First-principles data

SnGe (F-43m) by r2SCAN → polycrystalline P-wave velocity 4.325 km/s, polycrystalline shear wave velocity 2.559 km/s, elastic Debye temperature θ_D 275.5 K
NiPdSi (F-43m, #216), on the lattice of PtPdSi by PET-OMat-S (machine-learned potential) → polycrystalline P-wave velocity 4.245 km/s, polycrystalline shear wave velocity 1.849 km/s, elastic Debye temperature θ_D 248.3 K
cubic double perovskite La2CoFeO6 by PET-OMat-S (machine-learned potential) → polycrystalline P-wave velocity 6.542 km/s, polycrystalline shear wave velocity 3.686 km/s, elastic Debye temperature θ_D 539.6 K
rock-salt LaN (Fm-3m) by PW91 → polycrystalline P-wave velocity 5.692 km/s, polycrystalline shear wave velocity 3.259 km/s, elastic Debye temperature θ_D 404.8 K; vs experimental value: Debye temperature = 300 K (B1, calorimetric, computed per mole of metal atoms only, low-temperature specific heat)
CoNi3Cu8 (Pm-3m, #221) by SevenNet-l3i5 (machine-learned potential) → polycrystalline P-wave velocity 4.122 km/s, polycrystalline shear wave velocity 0.511 km/s, elastic Debye temperature θ_D 72.87 K
SnMg3Hf4O12 (Im-3, #204) by MACE-MPA-0 (machine-learned potential) → polycrystalline P-wave velocity 6.437 km/s, polycrystalline shear wave velocity 3.545 km/s, elastic Debye temperature θ_D 512.4 K
rock salt scandium nitride (Fm-3m, #225) by RPBE+SOC → polycrystalline P-wave velocity 9.607 km/s, polycrystalline shear wave velocity 5.955 km/s, elastic Debye temperature θ_D 860.2 K; vs experimental value: Debye temperature = 721 K
purple plague (AuAl2), on the lattice of AuGa2 by PET-MAD-S 1.6 (machine-learned potential) → polycrystalline P-wave velocity 4.402 km/s, polycrystalline shear wave velocity 2.243 km/s, elastic Debye temperature θ_D 281.2 K; vs experimental value: unstrained AuAl2 (CaF2 type, Fm-3m): Debye temperature = 297 K (calorimetric, from 1.4-4.2 K heat capacity, low-temperature calorimetry)
skutterudite rhodium triantimonide by PBE → polycrystalline P-wave velocity 4.574 km/s, polycrystalline shear wave velocity 2.626 km/s, elastic Debye temperature θ_D 294.3 K
PbSiO3 (lead metasilicate) (Pm-3m, #221) by MACE-MPA-0 (machine-learned potential) → polycrystalline P-wave velocity 5.238 km/s, polycrystalline shear wave velocity 2.820 km/s, elastic Debye temperature θ_D 425.1 K
LiAg7 (Fm-3m) by GFN1-xTB (tight binding) → polycrystalline P-wave velocity 3.791 km/s, polycrystalline shear wave velocity 1.595 km/s, elastic Debye temperature θ_D 203.3 K
PtCd2 (Fm-3m, #225) by MACE-MPA-0 (machine-learned potential) → polycrystalline P-wave velocity 3.028 km/s, polycrystalline shear wave velocity 1.168 km/s, elastic Debye temperature θ_D 140.1 K
Zr3Hf (Pm-3m) by PET-OMat-S (machine-learned potential) → polycrystalline P-wave velocity 3.972 km/s, polycrystalline shear wave velocity 1.982 km/s, elastic Debye temperature θ_D 232.7 K
YZn (R-3m, #166) by LDA → polycrystalline P-wave velocity 3.745 km/s, polycrystalline shear wave velocity 1.889 km/s, elastic Debye temperature θ_D 222.1 K; vs experimental value: YZn (Pm-3m): Debye temperature = 307 K (from the elastic constants, on a single crystal)
rock salt zinc telluride by LDA → polycrystalline P-wave velocity 3.834 km/s, polycrystalline shear wave velocity 1.945 km/s, elastic Debye temperature θ_D 230.6 K; vs experimental value: ZnTe (F-43m): longitudinal speed of sound = 3.8 km/s (298 K); ZnTe (cubic, F-43m): Debye temperature = 225 K (single crystal)
K4I3Cl (Pm-3m) by PET-MAD-S 1.6+D3(BJ) (machine-learned potential) → polycrystalline P-wave velocity 2.924 km/s, polycrystalline shear wave velocity 1.671 km/s, elastic Debye temperature θ_D 161.4 K
L12 TiPt3 (Pm-3m) by PBEsol → polycrystalline P-wave velocity 4.953 km/s, polycrystalline shear wave velocity 2.662 km/s, elastic Debye temperature θ_D 360.4 K
Sr2HfPbO6 (Fm-3m, #225) by MACE-MPA-0+D3(BJ) (machine-learned potential) → polycrystalline P-wave velocity 5.783 km/s, polycrystalline shear wave velocity 3.216 km/s, elastic Debye temperature θ_D 436.1 K
GaP (gallium phosphide), on the lattice of InP by GFN1-xTB (tight binding) → polycrystalline P-wave velocity 4.628 km/s, polycrystalline shear wave velocity 2.991 km/s, elastic Debye temperature θ_D 327.1 K; vs experimental value: unstrained GaP (sphalerite, F-43m): Debye temperature = 446 K
GeHfO4 (F-43m, #216) by PBE → polycrystalline P-wave velocity 6.002 km/s, polycrystalline shear wave velocity 2.308 km/s, elastic Debye temperature θ_D 262.7 K
antifluorite magnesium germanide, on the lattice of Mg2Si by PBEsol → polycrystalline P-wave velocity 6.037 km/s, polycrystalline shear wave velocity 3.750 km/s, elastic Debye temperature θ_D 445.6 K; vs experimental value: unstrained Mg2Ge (Fm-3m): Debye temperature = 488 K (calorimetric, specific heat)
InBSH4 (F-43m) by PET-MAD-S 1.6 (machine-learned potential) → polycrystalline P-wave velocity 3.923 km/s, polycrystalline shear wave velocity 0.697 km/s, elastic Debye temperature θ_D 110.5 K
Pd2Si (palladium silicide) (Fm-3m, #225) by PET-OMat-S (machine-learned potential) → polycrystalline P-wave velocity 4.886 km/s, polycrystalline shear wave velocity 2.026 km/s, elastic Debye temperature θ_D 272.9 K; vs experimental value: Pd2Si (P-62m): Debye temperature = 337 K (calorimetric, low-temperature specific heat)
zinc-blende CdSe (F-43m) by PET-OMat-S+D3(BJ) (machine-learned potential) → polycrystalline P-wave velocity 3.530 km/s, polycrystalline shear wave velocity 1.614 km/s, elastic Debye temperature θ_D 176.9 K; vs experimental value: CdSe (P63mc): longitudinal speed of sound = 3.68 km/s (polycrystal, 295 K, ultrasonic pulse-echo), transverse speed of sound = 1.59 km/s, Debye temperature = 181 K
L12 TaIr3 (Pm-3m) by PET-MAD-S 1.6 (machine-learned potential) → polycrystalline P-wave velocity 5.106 km/s, polycrystalline shear wave velocity 3.142 km/s, elastic Debye temperature θ_D 419.8 K
cubic SrSnO3 (Pm-3m) by rigid-ion Morse (force field) → polycrystalline P-wave velocity 6.670 km/s, polycrystalline shear wave velocity 3.849 km/s, elastic Debye temperature θ_D 534.8 K
RbH (Fm-3m), on the lattice of CsH by PET-OMAD-S (machine-learned potential) → polycrystalline P-wave velocity 2.538 km/s, polycrystalline shear wave velocity 1.702 km/s, elastic Debye temperature θ_D 177.0 K
Pt (platinum) by PET-OMAD-S (machine-learned potential) → polycrystalline P-wave velocity 3.827 km/s, polycrystalline shear wave velocity 1.355 km/s, elastic Debye temperature θ_D 185.9 K; vs experimental value: longitudinal speed of sound = 3.96 km/s (polycrystal, 293 K), transverse speed of sound = 1730 m/s (293 K), Debye temperature = 234 K (bulk value, not surface)
La3Sn (Pm-3m, #221) by PET-OMat-S (machine-learned potential) → polycrystalline P-wave velocity 3.204 km/s, polycrystalline shear wave velocity 1.752 km/s, elastic Debye temperature θ_D 183.2 K
C15 ZrMn2 (Fd-3m, #227) by SevenNet-0 (machine-learned potential) → polycrystalline P-wave velocity 5.045 km/s, polycrystalline shear wave velocity 1.477 km/s, elastic Debye temperature θ_D 205.5 K
Si (silicon) by SCC-DFTB (tight binding) → polycrystalline P-wave velocity 8.870 km/s, polycrystalline shear wave velocity 5.199 km/s, elastic Debye temperature θ_D 628.6 K; vs experimental value: longitudinal speed of sound = 9.2 km/s, transverse speed of sound = 5.33 km/s, Debye temperature = 645 K (diamond, 300 K)
WC (tungsten carbide) (Fm-3m, #225) by PET-MAD-S 1.6 (machine-learned potential) → polycrystalline P-wave velocity 5.664 km/s, polycrystalline shear wave velocity 2.821 km/s, elastic Debye temperature θ_D 432.6 K; vs experimental value: WC (P-6m2): longitudinal speed of sound = 7.18 km/s (ceramic, 98.5% dense, sound velocity measurement), transverse speed of sound = 4.3 km/s (ceramic, hot-pressed, 2.8 wt% W2C, about 1% porosity), Debye temperature = 621 K (calorimetric, per gram-atom basis, average or preferred value, low-temperature heat capacity)